Simulation summary

SnHfO4 [Cmmm], on the lattice of SnGeO4 by GW (G0W0@PBE) → theoretical minimum direct energy gap 5.130 eV
orthorhombic IrCoCu2Al4 [No. 35], uniaxially strained by +2.25% along [010], zero transverse strain by MACE-MPA-0 (machine-learned potential) → strain-induced change in total energy 6.144 meV/atom, uniaxial stress (+ tensile, − compressive) 6.617 GPa
triclinic Sr3Ca3V5O15 [No. 1] by PBE+U → lattice constant a 6.990 Å, cell length b 7.060 Å, c lattice constant 7.077 Å
orthorhombic ZrGeTe4 [No. 36] by LDA → formation energy per atom -0.53 eV/atom
tetragonal TaAs [No. 109] by MACE-MPA-0 (machine-learned potential) → formation energy per atom -0.49 eV/atom
hexagonal MoSn2 [No. 180], +1.6% equibiaxial strain in (0001) by r2SCAN → strain-induced change in total energy 7.306 meV/atom, mean in-plane stress (negative in compression) 3.636 GPa
tetragonal Cs4TiSnCl12 [No. 123], at 0.5 gigapascals by revPBE → theoretical band gap E_g 2.40 eV
full-Heusler MnNi2Sn by PBEsol → theoretical density 9.127 g/cm3, mean distance to the closest neighbouring atom 2.581 Å, lattice constant a 5.961 Å, mean distance d_avg of the 8 nearest atoms from the Sn site 2.581 Å [expt.: a = 6.057 Å (Cu2MnAl type)]
trigonal GeSc4Te7 [No. 164], +0.8% equibiaxial strain in (0001) by LAK → harmonic average of the effective mass of holes over crystal directions 0.460 m_e
Pt2Ge [P63/mmc], at 10 GPa by PBEsol → average DOS within approximately ±0.2 eV of the Fermi level 0.651 states/eV per atom
rhombohedral ordered Sn2.5Ge0.5C2 [No. 160], +0.75% equibiaxial strain in (0001) by rev-vdW-DF2 → strain perpendicular to the (0001) plane -0.918 %
monoclinic HfZrTi2O8 [No. 3] by r2SCAN0 → theoretical minimum direct energy gap 5.522 eV
tetragonal Tl2MnGeTe4 [No. 121] by PBEsol → lattice constant a 8.285 Å, c lattice constant 6.776 Å, theoretical density 7.474 g/cm3, mean distance to the closest neighbouring atom 2.829 Å, minimum first-shell distance around Mn 2.696 Å, maximum distance from Mn to its first-shell neighbors 2.696 Å [expt.: a = 8.399, c = 6.963 Å]
tetragonal Ti3TaNb4Ru8 [No. 99], at 8 gigapascals by PBE → average DOS within approximately ±0.4 eV of the Fermi level 0.764 states/eV per atom
2H-SnS2 [P-3m1], +2% biaxial strain in the (0001) plane by HSE06@PBE → theoretical minimum direct energy gap 2.018 eV [expt.: unstrained SnS2 (CdI2 type (C6), P-3m1): smallest direct gap = 2.88 eV (direct transition, optical absorption)]
hcp Ru, (0001) biaxial strain, ε_∥ = +2.25%, ε_⊥ = 0 by optB86b-vdW → wavenumber of the lowest-lying optical phonon at the Brillouin zone centre (negative if imaginary) 184.4 cm-1
HfTi2VO8 [Cmmm], -1.6% biaxial strain in the (010) plane by LDA → volume per atom 10.1 Å³/atom
hexagonal SrScGeH [No. 187] by r2SCAN → wavenumber of the lowest-lying optical phonon at the Brillouin zone centre (negative if imaginary) 94.63 cm-1
tetragonal InGa2Sb3 [No. 119] by LDA (remark: doubtful) → C44 35.27 GPa, isotropic Poisson ratio (VRH) 0.274, empirically estimated Vickers hardness 4.192 GPa, longitudinal wave velocity of the polycrystalline aggregate 3.932 km/s, v_t (polycrystal) 2.194 km/s, Debye temperature Θ_D from the average sound velocity 234.8 K
cubic PtSi [No. 221] by SevenNet-0 (machine-learned potential) → formation energy per atom -0.29 eV/atom [expt.: PtSi (Pnma): formation enthalpy = -120 kJ/mol (298.15 K)]
rhombohedral BiSbSe3 [No. 160] by PBE+D3(BJ) → Hill-averaged shear modulus G_H 25.38 GPa, Young's modulus E in the Hill approximation 63.00 GPa, C11 90.04 GPa, C12 24.51 GPa, C13 25.70 GPa, C33 48.37 GPa
rutile TiO2 [No. 136], -0.75% equibiaxial strain in (001) by r2SCAN (remark: doubtful) → effective mass of electrons 0.88 m_e [expt.: unstrained TiO2 (anatase, I41/amd): electron mass = 1 m_e (approximate)]
trigonal InGaSSe [No. 164], +3.6% equibiaxial strain in (0001) by PBE+D3(BJ) → strain-induced change in total energy 17.12 meV/atom, mean in-plane stress (negative in compression) 2.901 GPa
monoclinic HfO2 [P21/c], +1.2% biaxial strain in the (001) plane by r2SCAN (remark: doubtful) → harmonic average of the effective mass of holes over crystal directions 2.425 m_e, strain-induced change in total energy 4.391 meV/atom